DFT results

| formula | space group | system | theory | remark | result | expt. |
|---|---|---|---|---|---|---|
| In4Te2SeS | P3m1 | - | PBE+D3(BJ) | - | unit-cell edge length a 4.143 Å; cell length c 17.00 Å; D_calc 5.425 g/cm3; mean nearest-neighbor separation 2.727 Å; minimum first-shell distance around S 2.606 Å; longest center-to-vertex distance in the S coordination polyhedron 2.606 Å | - |
| AlGaScN3 | #107 | - | DFT (PBE) | - | heat of formation -0.96 eV atom⁻¹ | - |
| Ba2BiTaO6 | Amm2 | - | DFT-LDA | doubtful: it includes the strain energy of another functional's geometry | heat of formation -2.72 eV atom⁻¹ | - |
| Mn3Ag2La2O10 | #139 | - | PBE+U | - | heat of formation -2.13 eV atom⁻¹ | - |
| Ti2ZrHfSi8 | #38 | - | PET-OMat-S (machine-learned potential) | - | lowest zone-center optical phonon frequency (negative if imaginary) 139.5 1/cm | - |
| Al5Cu | #164 | - | PET-MAD-S 1.6 (machine-learned potential) | - | bulk modulus 91 GPa | - |
| wurtzite beryllium selenide | - | under biaxial strain of +3% in the (0001) plane | MACE-MPA-0 (machine-learned potential) | - | E(ε) − E(0) 17.32 meV per atom; mean in-plane normal stress in the tension-positive convention 4.956 GPa | - |
| Ni2Co2GeSi3 | #6 | - | AM05 | - | N(E) within ~0.2 eV of EF 0.363 states/eV per atom | - |
| LaYAl2O6 | R32 | +1% biaxial strain in the (0001) plane | DFT (PBEsol) | - | theoretical minimum direct band gap 4.535 eV | - |
| SnSiGe2 | #160 | (0001) biaxial strain, ε∥ = +1.6%, ε⊥ = 0 | LAK | - | N(E) within ~0.2 eV of EF 0.018 states/eV per atom | - |
| In3BN4 | #36 | - | r2SCAN0 | - | theoretical minimum direct band gap 2.052 eV | - |
| spinel CdY2S4 | - | (001) biaxial strain, ε∥ = +1%, ε⊥ = 0 | r2SCAN+D3(BJ) | - | me* 0.26 m₀ | - |
| anatase titanium dioxide | #141 | - | DFT (PBE) | - | V/N 11.7 Å^3/atom | volume = 11.36 Å³/atom (diffraction) |
| GeSe (germanium selenide) | - | 2D sheet | DFT (r2SCAN) | doubtful: it relaxed to a cell whose proportions differ from the given one's by over 8% | directional harmonic mean hole mass ⟨1/mh*⟩⁻¹ 0.326 m₀ | - |
| Pb2GeSi | R3m | - | revPBE | - | heat of formation 0.35 eV atom⁻¹ | - |
| Al2GaP3 | #9 | - | DFT (PBE) | - | D_calc 2.873 g/cm3; mean nearest-neighbor separation 2.383 Å; unit-cell edge length a 6.744 Å; b-axis lattice constant 11.68 Å; cell length c 6.744 Å; β (conventional cell) 109.5 degrees | - |
| Ta2LiKO6 | #146 | ε_[0001] = +1%, uniaxial | DFT (PBE) | - | theoretical minimum direct band gap 2.869 eV | - |
| TiSi5C6 | #156 | - | DFT (PBEsol) | - | unit-cell edge length a 3.116 Å; cell length c 15.37 Å; D_calc 3.347 g/cm3; mean nearest-neighbor separation 1.897 Å | - |
| Nb2LiNaO6 | #146 | - | SevenNet-0 (machine-learned potential) | - | V/N 12.0 Å^3/atom | - |
| WZrN2 | #164 | - | MS2 | - | N(E) within ~0.2 eV of EF 0.267 states/eV per atom; mean carrier speed at the Fermi energy 4.001 10⁵ m/s | - |
| AlPtW6 | #200 | - | DFT (PBE) | - | heat of formation -0.05 eV atom⁻¹ | - |
| wurtzite indium nitride | - | - | DFT-LDA | without LO-TO splitting | highest Γ-point phonon frequency 581 1/cm | InN (F-43m): highest zone-centre phonon = 457 cm⁻¹ (film, Raman scattering) |
| PdMn | #12 | under 12 GPa | SCAN | - | magnetization M 0.00 μ_B/atom | - |
| Tl2CaC2 | #164 | - | rev-vdW-DF2 | - | V/N 18.0 Å^3/atom | - |
| FeS (iron(II) sulfide) | - | 2D sheet | DFT (PBEsol) | - | vacuum work function 4.89 eV | - |
| ZrSiC2 | #156 | - | DFT (PBEsol) | doubtful | me* 0.77 m₀ | - |
| HgCdMg2Te4 | #8 | - | PET-OMat-S (machine-learned potential) | - | V/N 35.5 Å^3/atom | - |
| MoCr2NbP4 | #6 | under 6 GPa | DFT (PBE) | - | magnetization M 0.25 μ_B/atom | - |
| Ge2Sb2SeTe4 | #8 | - | PET-OMat-S (machine-learned potential) | - | lowest zone-center optical phonon frequency (negative if imaginary) -103.1 1/cm | - |
| AgInBi | Imm2 | +2% uniaxial strain along [010] | r2SCAN+rVV10 | - | N(E) within ~0.2 eV of EF 0.395 states/eV per atom; mean carrier speed at the Fermi energy 10.31 10⁵ m/s | - |
| CoMgF4 | #65 | - | PET-OMat-S (machine-learned potential) | - | bulk modulus 96 GPa | - |
| V3NbO8 | #65 | strained +6.75% in shear between [001] and [100] | DFT (PBE) | - | N(E) within ~0.4 eV of EF 0.453 states/eV per atom; spin polarization ratio near the Fermi energy 92.34 %; largest atomic spin magnetic moment 1.363 μB; E(ε) − E(0) 16.35 meV per atom; shear stress σs 7.314 GPa | - |